Calculated properties

Calculations on In3Ga2Tl2P7 (space group R3m) with PET-OMat-S (machine-learned potential) yield an elastic stiffness constant C44 of 27.81 GPa, a ν (Hill average) of 0.268, a longitudinal acoustic velocity (polycrystalline average) of 4.376 km s⁻¹, an aggregate shear-wave velocity VS of 2.464 km s⁻¹ and an elastic Debye temperature θD of 277.8 K.
With PBEsol, we obtain for cubic TaNi2In (space group Fm-3m) a formation enthalpy of -0.20 eV/atom.
With PBEsol, we obtain for Ga3NP2 (space group I-4m2) (-3% uniaxial strain along [001]) a strain-induced change in total energy of 4.987 meV/atom and a longitudinal stress in uniaxial tension (+) or compression (−) of -2.899 GPa.
Calculations on trigonal ordered GeS0.5Se1.5 (space group P-3m1) with rVV10 yield a K0 of 37 GPa.
With SCAN, we obtain for MgZn4S5 (space group I-4m2) a me* of 0.21 m_0.
Calculations on orthorhombic Ag2O3 (space group Fdd2) (-3% equibiaxial strain in (100)) with PBEsol yield a volume per atom of 11.9 A^3/atom. Experiment gives unstrained Ag2O3 (Fdd2) a volume of 12.36 Å³/atom (diffraction).
Calculations on monoclinic HgIn2PbBr4 (space group C2/m) with PBEsol yield a formation enthalpy of -0.73 eV/atom.
With MACE-MPA-0 (machine-learned potential), we obtain for trigonal SrOsRuO6 (space group P312) a volume per atom of 14.6 A^3/atom.
Calculations on monoclinic Sc2Se3 (space group C2/m) with r2SCAN yield a formation enthalpy of -1.92 eV/atom.
Calculations on monoclinic Rb2Cd2SSe2 (space group C2/m) with HSE06 yield a theoretical smallest direct gap of 2.254 eV.
With PET-OMat-S (machine-learned potential), we obtain for L21 Rh2CuSn a volume per atom of 15.0 A^3/atom. In the lab, it shows a volume of 14.51 Å³/atom (diffraction).
With EAM (force field), we obtain for Cu (space group Fm-3m) (+0.5% biaxial strain in the (110) plane) a volume per atom of 11.9 A^3/atom. In the lab, unstrained Cu (Fm-3m) shows a volume of 11.81 Å³/atom (diffraction).
With PBEsol+DMFT, we obtain for cubic CoMgSb (space group F-43m) a long-time d-shell moment in the paramagnet (maximum over sites) of 0.326 μ_B, a largest instantaneous d-electron local moment of 1.350 μ_B and a QP mass enhancement of 1.540.
With HSE06, we obtain for wurtzite ZnTe (space group P63mc) ([1-100], [11-20] shear strain component = +5.4%) a theoretical bandgap of 2.12 eV. Experimentally, ZnTe (P63mc) has a band gap of 2.3 eV (nanostructure, micro-photoluminescence of single nanowires at room temperature).
Calculations on 1T-NbTe2 ([1-100] axis strained uniaxially by -1%) with r2SCAN+D3(BJ) yield an a of 3.663 Å, a unit-cell edge length c of 6.873 Å, a mass density of 7.196 g cm⁻³, an avg. NN distance rNN of 2.790 Å, a shortest center-to-vertex distance in the Nb coordination polyhedron of 2.790 Å and a largest Nb–ligand distance in the first coordination shell of 2.796 Å. When NbTe2 (P-3m1) is measured, a = 3.66 Å (nanostructure). When unstrained NbTe2 (hexagonal) is measured, the density is 7.6 g/cm³ (298 K).
Calculations on monoclinic SbGa3Se4Te2 (space group Cm) with LDA (remark: doubtful: it includes the strain energy of another functional's geometry) yield a formation enthalpy of -0.29 eV/atom.
With r2SCAN, we obtain for Rb2YBiS4 (space group P2/m) (at 4 GPa) a theoretical smallest direct gap of 2.707 eV.
Calculations on orthorhombic Fr4CuBr3 (space group Cmmm) with PBEsol yield an aggregate shear-wave velocity VS of 0.981 km s⁻¹ and an elastic Debye temperature θD of 89.20 K.
Calculations on tetragonal ordered PbS0.4Se0.6 (space group I4/mmm) (-1.5% equibiaxial strain in (001)) with DSH+SOC (remark: doubtful: the gap is so narrow that the bands may be crossed or inverted) yield a theoretical smallest direct gap of 0.105 eV.
With HSE06, we obtain for Nb2TaV3 (space group R-3m) a formation enthalpy of -0.02 eV/atom.
With SG4, we obtain for SnSbAs2 (space group Cm) a volume per atom of 23.6 A^3/atom.
With HSE06, we obtain for tetragonal Mo2IrRh (space group P4/mmm) a volume per atom of 14.4 A^3/atom.
With HSE06, we obtain for tetragonal TiGe3O8 (space group P-4m2) a theoretical bandgap of 5.56 eV.
Calculations on AlBAs2 (space group R3m) (at 5 GPa) with r2SCAN (remark: without LO-TO splitting) yield a highest Γ-point phonon frequency of 692 cm^-1.